Calculated properties

* cubic Pt7Cu (#225): GFN1-xTB (tight binding) volume 16.8 Å³/atom; vs experiment: volume 14.77 Å³/atom (diffraction)
* hexagonal SrCuSn (#194): DFT-PBEsol volume 26.3 Å³/atom